Calculated properties

Zr$_{2}$WGe$_{2}$ (space group No. 127) | r2SCAN+SOC | theoretical band gap: 0.00 eV
Ba$_{3}$Au$_{4}$Cu$_{2}$ (space group No. 12), (010) surface plane, d$_{slab}$ = 9.2 Å | HISS | theoretical band gap: 0.00 eV
KCNSe (space group P21/c), (010) surface, 7.5 Å film | HSE06 | theoretical band gap: 4.66 eV
Au8Sb, (110) film, about 13 Å thick | EV93 | theoretical band gap: 0.00 eV
Cd2OS (space group Cm), (010) surface, 9.7 Å film | HSE06 | theoretical band gap: 1.97 eV
SnZnGe2O6 (space group C2/c) | PBEsol | theoretical band gap: 2.19 eV
platinum monoboride (PtB), (100)-oriented film, film thickness ~8 Å | PBEsol | theoretical band gap: 0.00 eV
MgLa2 (space group P4/mmm), (110) surface, 10.6 Å film | HSEsol | theoretical band gap: 0.00 eV
Sr$_{2}$AlBiO$_{6}$ (space group No. 87), (100) surface plane, d$_{slab}$ = 5.6 Å | HISS | theoretical band gap: 3.24 eV
UCoAl (space group P-62m), (10-10) surface, 22.3 Å film | PBEsol | theoretical band gap: 0.00 eV; vs observed: bulk UCoAl (P-62m): band gap 0 eV (a metal, no gap)
Ag3CuIn3 (space group P63/mmc), (10-11) surface, 7.6 Å film | optPBE-vdW | theoretical band gap: 0.00 eV
Li2PbO3 (space group C2/c), (010) surface, 4.6 Å film | HSEsol | theoretical band gap: 2.49 eV
Nb$_{5}$Au (space group No. 65), (100) surface plane, d$_{slab}$ = 6.9 Å | LDA | theoretical band gap: 0.00 eV
Zr2NiP2 (space group P63/mmc), (11-20) surface, 7.5 Å film | HSE06 | theoretical band gap: 0.00 eV
Zr$_{2}$CoSi$_{2}$ (space group No. 12) | r2SCAN+rVV10 | theoretical band gap: 0.00 eV
TaCo$_{2}$Ni, (0001)-oriented film, thickness t ≈ 12 Å (ordered-cell indices), Ir substitution at the outermost Co sites | HSE06 | theoretical band gap: 0.00 eV
Ta$_{3}$V (space group No. 225), (110) surface plane, d$_{slab}$ = 6.8 Å | LDA | theoretical band gap: 0.00 eV
Mg$_{4}$GaSn (space group No. 123), (101) surface plane, d$_{slab}$ = 7.6 Å | HISS | theoretical band gap: 0.00 eV
Fr$_{2}$HgF$_{2}$Cl$_{2}$ (space group No. 139), (100) surface plane, d$_{slab}$ = 12.4 Å | HISS | theoretical band gap: 4.25 eV
TaNb$_{2}$Ru$_{5}$ (space group No. 55), (100) surface plane, d$_{slab}$ = 5.4 Å | HISS | theoretical band gap: 0.00 eV
Co$_{2}$Cu$_{2}$Al (space group No. 139), (001) surface plane, d$_{slab}$ = 7.1 Å | PBEsol | theoretical band gap: 0.00 eV
Ag2HgGeTe4 (space group I-4) | r2SCAN (remark: doubtful: the gap is so narrow that the bands may be crossed or inverted) | theoretical band gap: 0.06 eV
Hf$_{6}$CuTe$_{2}$, (10$\bar{1}$0)-oriented film, around 13 Å in thickness, indices relative to the ordered structure's axes | HISS | theoretical band gap: 0.00 eV
CaIn$_{2}$Bi$_{2}$ (space group No. 194), (0001) surface plane, d$_{slab}$ = 9.2 Å | PBEsol | theoretical band gap: 0.00 eV